{"formula": "AuGaS2", "sg": "Ibam", "xc": "HSE06", "calculated energy gap [eV]": 1.45}
{"formula": "rhombohedral BaSnN2", "sg": "R-3m, No. 166", "xc": "HSE06", "calculated energy gap [eV]": 1.80}
{"formula": "hexagonal ScTaN2", "sg": "P63/mmc, No. 194", "xc": "HSE06", "calculated energy gap [eV]": 0.17}
{"formula": "tetragonal KBa5(BO3)3Te", "sg": "I4/mcm, No. 140", "xc": "HSE06", "calculated energy gap [eV]": 2.25}
{"formula": "Ba8ZrTi7O24", "sg": "I4mm", "xc": "HSE06", "calculated energy gap [eV]": 3.34}
{"formula": "triclinic HgGaO2", "sg": "P-1, No. 2", "xc": "HSE06", "calculated energy gap [eV]": 0.31}
{"formula": "orthorhombic Cd2RuCl6", "sg": "Pnnm, No. 58", "xc": "G0W0 with spin-orbit coupling", "calculated energy gap [eV]": 2.48}
{"formula": "orthorhombic KBaAgSnTe4", "sg": "I222, No. 23", "xc": "r²SCAN", "calculated energy gap [eV]": 0.72}
{"formula": "AgAlTe2", "sg": "I-42d", "xc": "DD-RSH-CAM with spin-orbit coupling", "calculated energy gap [eV]": 2.28, "experimental value": "band gap = 2.3 eV"}
{"formula": "trigonal SnSi23", "sg": "P3m1, No. 156", "xc": "G0W0 with spin-orbit coupling", "calculated energy gap [eV]": 1.15}
{"formula": "monoclinic HoMo2SbO9", "sg": "C2/c, No. 15", "xc": "HSE06", "remark": "4f levels left out", "calculated energy gap [eV]": 4.21}
{"formula": "rhombohedral Mg15OsBr6Cl26", "sg": "R-3m, No. 166", "xc": "HSE06", "calculated energy gap [eV]": 3.76}
{"formula": "TaMoTe4", "sg": "Pmn21", "xc": "HSE06", "calculated energy gap [eV]": 0.00}
{"formula": "InSiS3", "sg": "R-3", "xc": "r2SCAN+rVV10", "calculated energy gap [eV]": 1.71}
{"formula": "In7Ga24SbP32", "sg": "P-43m", "xc": "r2SCANh", "calculated energy gap [eV]": 0.62}
{"formula": "orthorhombic LaReO4(CO3)", "sg": "Iba2, No. 45", "xc": "r2SCAN+rVV10", "calculated energy gap [eV]": 3.63}